{"compound": "AlAsBN", "space_group": "R3m", "method": "RPBE+D3", "remark": "doubtful: it includes the strain energy of another functional's geometry", "ΔH_f [eV atom⁻¹]": -0.53}
{"compound": "nickel metaphosphate", "space_group": "P-31m", "method": "DFT (PBE)", "remark": "not the ground state", "largest single-site spin moment (m_max) [μ_B]": 1.668}
{"compound": "Al3Co2Rh", "space_group": "P4/mmm", "method": "DFT (PBE)", "ΔH_f [eV atom⁻¹]": -0.75}
{"compound": "delafossite copper indium oxide", "system": "biaxially strained by +0.75% in the (0001) plane", "method": "DFT (PBE)", "remark": "without LO-TO splitting", "highest optical phonon frequency at Γ [cm-1]": 623, "experiment": "unstrained CuInO2 (3-layer polytype, R-3m): highest zone-centre phonon 678 cm⁻¹ (powder, Raman)"}
{"compound": "Si3GeSn2", "space_group": "I-4m2", "method": "HSE06@PBE", "theoretical band gap E_g [eV]": 0.81}
{"compound": "S7SeSn4", "space_group": "R3m", "method": "HSE06@PBE", "theoretical band gap E_g [eV]": 1.71}
{"compound": "As4Ga8NP3", "space_group": "R3m", "system": "biaxially strained by +1.5% in the (0001) plane", "method": "r²SCAN+D4", "E_strain [meV per atom]": 5.366, "average in-plane normal stress (+ tensile, − compressive) [GPa]": 2.799}
{"compound": "CoFeMn2", "space_group": "Immm", "system": "biaxially strained by +2.4% in the (001) plane", "method": "DFT (PBEsol)", "remark": "doubtful", "magnetic moment per atom [Bohr magnetons per atom]": 1.70}